Calculated properties

Task: estimate the SevenNet-0 (machine-learned potential) result for NbSi2C3 (P3m1, trigonal) (at 6 GPa).
Answer: mean atomic volume 11.4 A^3/atom

Task: estimate the HSE12s result for Ga2TeSe (P-3m1, trigonal).
Answer: calculated band-gap energy 1.39 eV
Experiment gives GaTe0.5Se0.5 (alloy, monoclinic, C2/m) a band gap of 1.8 eV (nanostructure, photoluminescence).

Task: estimate the rev-vdW-DF2 result for In2GeF4 (I4/mmm).
Answer: median photon energy of the optical transitions 3.726 eV

Q: What does MACE-MPA-0 (machine-learned potential) give for Fe5Sn7 (I4mm, tetragonal)?
A: The stiffness matrix element C44 is 35.84 GPa, the ν (Hill average) is 0.294, the longitudinal wave speed cL in a polycrystal is 4.037 km s⁻¹, the aggregate shear-wave velocity VS is 2.179 km s⁻¹ and the θD^el is 271.6 K.

Task: estimate the HSE06 hybrid DFT result for MgSb2O6 (magnesium antimonate) (P-421m, tetragonal).
Answer: calculated lowest direct bandgap 1.772 eV
As measured, MgSb2O6 (P42/mnm) has an optical gap of 4.3 eV (powder, optical).

Task: estimate the PBEsol+D3(BJ) result for Ba2PbS3 (P-3m1, trigonal).
Answer: effective mass of electrons 0.35 m_e

Task: estimate the r2SCAN meta-GGA result for an ultrathin sheet of WMo2S6 (+1.5% biaxial strain in its plane).
Answer: VBM depth below vacuum 5.94 eV

Q: What does r2SCAN meta-GGA give for Pb5C2Ge3 (R3m, rhombohedral)?
A: The mean atomic volume is 26.6 A^3/atom.

Q: What does SCAN+rVV10 give for AuZnAs (P4/nmm, tetragonal) (remark: doubtful: it includes the strain energy of another functional's geometry)?
A: The E − E(F-43m ordering) is 50.90 meV/atom.

Q: What does SevenNet-l3i5 (machine-learned potential) give for cubic SrVO3?
A: The mean atomic volume is 11.9 A^3/atom.
As measured, SrVO3 (Pm-3m) has a volume of 11.32 Å³/atom (diffraction).

Task: estimate the r²SCAN-L result for InAl5P2As4 (Cm, monoclinic) (on the lattice of InAl5P2Sb4).
Answer: calculated band-gap energy 0.83 eV

Task: estimate the BEEF-vdW result for W4Ru5Al (P4/mmm, tetragonal) (on the lattice of Ta4Ru5Al).
Answer: calculated band-gap energy 0.00 eV

Task: estimate the PBEsol+DMFT result for Sn2CrTe2F2 (P-4m2, tetragonal) (+3% biaxial strain in the (001) plane) (remark: not the ground state).
Answer: largest long-lived d-shell local moment in the paramagnetic state 4.379 Bohr magnetons and max. instantaneous d moment 4.466 Bohr magnetons

Q: What does PET-OMAD-S (machine-learned potential) give for zinc gallate spinel (+0.5% biaxial strain in the (001) plane)?
A: The mean atomic volume is 10.4 A^3/atom.

Task: estimate the MN15-L result for ZrGaNi6 (P4/mmm, tetragonal).
Answer: N(E) within ~0.2 eV of EF 0.724 states/eV per atom

Q: What does DFT-LDA give for hcp Ar (P63/mmc) (at 4 GPa)?
A: The effective mass of electrons is 0.44 m_e.
Experiment gives Ar (solid, Fm-3m) at ambient pressure an electron mass of 0.45 m_e (from Wannier series of CH3I impurity, impurity exciton spectra).